[LDA] TiTa2Nb2Ru5 in P4/mmm, at 5 GPa: average DOS within approximately ±0.2 eV of the Fermi level = 0.896 states/eV per atom
[PET-OMat-S (machine-learned potential)] BeSc2P2Te in P-6m2, hexagonal: ΔEf = -0.80 eV/atom
[PBE] ordered AlP0.6As0.4 in R3m, rhombohedral: calculated minimum direct energy gap = 2.220 eV
[PBE] Sr2FeNbO6 (strontium iron niobate) in P4/mmm, tetragonal, in the Sr2AlNbO6 lattice: mean nearest-neighbour distance = 2.103 Å, average of the 6 shortest interatomic distances from the Fe site = 1.979 Å
[HSE06] ordered Ge0.75Si0.25O2 in C2/m, monoclinic, uniaxial strain ∥ [100]: -0.8%: calculated minimum direct energy gap = 4.334 eV
[GW (G₀W₀@PBE)] HfSSe in P3m1, trigonal, +1.5% (0001) biaxial strain, out-of-plane dimension fixed: calculated minimum direct energy gap = 2.513 eV
[PBEsol] Au2Ag in P63/mmc, hexagonal: average DOS within approximately ±0.2 eV of the Fermi level = 0.250 states/eV per atom
[PET-OMAD-S (machine-learned potential)] Ta2V3MoC6 in P3m1, trigonal: V/N = 9.7 Å³/atom
[PBEsol] MgLa2Ge2 in P4/mbm, tetragonal, uniaxial strain ∥ [110]: -2%: cell length a = 7.446 Å, length of lattice vector c = 4.490 Å, crystal density = 5.970 g/cm³, mean nearest-neighbour distance = 2.839 Å, smallest first-neighbour distance of lanthanum = 3.075 Å, d_max from La to its first coordination shell = 3.891 Å [observed: unstrained MgLa2Ge2 (P4/mbm): a = 7.591, c = 4.486 Å (powder X-ray diffraction)]
[SevenNet-l3i5 (machine-learned potential)] RuSTe in Cm: V/N = 20.7 Å³/atom
[PBE] MoZrTaSe6, sheet: cell length a = 6.122 Å, mean nearest-neighbour distance = 2.607 Å, vertical distance between the top and bottom atoms = 3.306 Å
[rSCAN] Li2CuTeS3I in Cm (remark: doubtful: it includes the strain energy of another functional's geometry): ΔEf = -0.68 eV/atom
[LDA] PtPdNi2Si2Ge2 in Pm: average DOS within approximately ±0.2 eV of the Fermi level = 0.350 states/eV per atom
[PBE] Au3PdSn4 in P2/m, monoclinic, uniaxial strain ∥ [100]: +2%: d_max from Au to its first coordination shell = 2.973 Å, average Poisson strain = -0.665 %
[r2SCAN] Pb3F5I in Cmc21, orthorhombic, [010], [100] shear strain component = +3.6% (remark: doubtful): electron effective mass = 0.92 m₀
[PBE+D3(BJ)] InGa3TeSe3 in P3m1, trigonal, biaxial ε∥ = -1.6%, (0001) plane: V/N = 26.5 Å³/atom